DFT results

According to r²SCAN, PrNi2Sb2 (I4/mmm) (remark: not the ground state) has a net magnetization of 0.50 μB/atom.
At the GGA-PBEsol level, CdNi2O4 (Fd-3m) (↑↓↑↓ spin stacking of (001) planes) shows a net magnetization of 0.15 μB/atom.
According to GGA-PBEsol, inverse trirutile Mn2TeO6 (P4_2/mnm) (-3% axial strain along [110] at fixed cross-section) has a net magnetization of 0.66 μB/atom.
In the lab, unstrained Fe3RhN (Pm-3m) shows a saturation moment per atom of 1.66 μB (powder, saturation magnetisation). At the DFT-LDA level, Fe3RhN (Pm-3m) (biaxially strained by -0.8% in the (111) plane) (remark: doubtful) shows a net magnetization of 1.30 μB/atom.
At the PBE+U level, LiCoRhF6 (P4_2nm) shows a net magnetization of 0.33 μB/atom.
At the PBE+U level, NaBe3FeF9 (P-6c2) shows a net magnetization of 0.29 μB/atom.
At the PBE+U level, alpha-ferrous sulphate (ferromagnetic order) shows a net magnetization of 0.67 μB/atom.
According to GGA-PBE, CrTiN2 (P4/mmm) (uniaxial strain ε = -2% along [001]) has a net magnetization of 0.61 μB/atom.
According to GGA-PBE, MnFe2Pd3Ni6 (Pmm2) has a net magnetization of 1.20 μB/atom.
As measured, Co (Fm-3m) has a saturation moment per atom of 1.7 μB (fcc, bulk phase value). At the DFT-LDA level, β-cobalt metal shows a net magnetization of 1.49 μB/atom.
At the r²SCAN level, RbBa2V3O10 (P4/mmm) shows a net magnetization of 0.00 μB/atom.
At the GGA-PBE level, Ti3CoSi4 (Pmmm) (external pressure of 16 GPa) shows a net magnetization of 0.11 μB/atom.
At the PBE+U level, BaCrFeO4 (Cm) shows a net magnetization of 0.00 μB/atom.
At the PW91 level, HfCrSb2 (P-3m1) (on the lattice of TiCrSb2) shows a net magnetization of 0.65 μB/atom.
According to DFT-LDA, LaMn3Si2 (P6/mmm) (ferromagnetic order) has a net magnetization of 0.93 μB/atom.
According to GGA-PBEsol, Cs4MnAs2Cl12 (R-3m) (+1.5% uniaxial strain along [1-100]) has a net magnetization of 0.26 μB/atom.